Computed values

DFT (LDA) run on Fe2WCSn (P4/mmm, #123) finished: net moment = 0.7 μB/atom
WC run on W2MoO6 (P-31m, #162) finished: density of states within about 0.2 eV of the Fermi level = 0.417 states/eV per atom
MACE-MPA-0 (machine-learned potential) run on Nb2V2C3 (C2/m, #12) (remark: without LO-TO splitting) finished: top optical phonon = 672 cm-1
DFT-PBEsol run on Au4Ag5 (I4/mmm, #139) finished: volume = 17 Å³/atom
DFT (r2SCAN) run on ordered Sr0.5Ca0.5WO4 (I-4, #82) (remark: doubtful) finished: hole mass (harmonic mean over directions) = 2.327 m_e
hybrid DFT (HSE06) run on calcia (Pm-3m, #221), at 2 gigapascals finished: volume = 12 Å³/atom; vs expt.: CaO (Fm-3m) at ambient pressure: volume = 13.97 Å³/atom (293 K, diffraction)
DFT (r2SCAN) run on ordered Rb3OCl0.5Br0.5 (Cmmm, #65) finished: volume = 32 Å³/atom
PBEsol+D3(BJ) run on C6H17SbN2O5 (P-1, #2) finished: mean electron mass = 1.23 m_e
PBEsol+DMFT run on NiB4 (R-3m), +0.8% biaxial strain in the (0001) plane finished: largest lasting moment of a d shell in the paramagnet = 0.038 μB, largest instantaneous moment of a d shell = 1.051 μB, mass enhancement of the quasiparticles = 1.058
DFT (r2SCAN) run on ordered Ba0.75Sr0.25NiO2 (Imm2, #44), +1% uniaxial strain parallel to [001] (remark: doubtful) finished: hole mass (harmonic mean over directions) = 1.286 m_e
r²SCAN+D3(BJ)-ATM run on Ba2GaNbO6 (P4/mmm, #123), -0.8% uniaxial strain parallel to [100] finished: volume = 13 Å³/atom
DFT-PBEsol run on Ti6ZnGa (Pm-3), +4.5% biaxial strain in the (001) plane finished: density of states within about 0.2 eV of the Fermi level = 1.058 states/eV per atom, energy relative to the unstrained cell = 45.15 meV/atom, mean in-plane stress, positive in tension = 10.16 GPa
DFT (r2SCAN) run on Ca2PdAu3Ga2 (P3m1) finished: energy of formation = -0.7 eV/atom
vdW-DF-C09 run on Cs2HfBr5I (I4mm), +2% biaxial strain in the (110) plane finished: calculated band gap = 2.7 eV
DFT (r2SCAN) run on LuPt2Al (Fm-3m, #225) finished: volume = 17 Å³/atom
MS-PBEl run on Fe2PtAlC (P4/mmm) (remark: doubtful: the cell isn't fully relaxed) finished: net moment = 0.7 μB/atom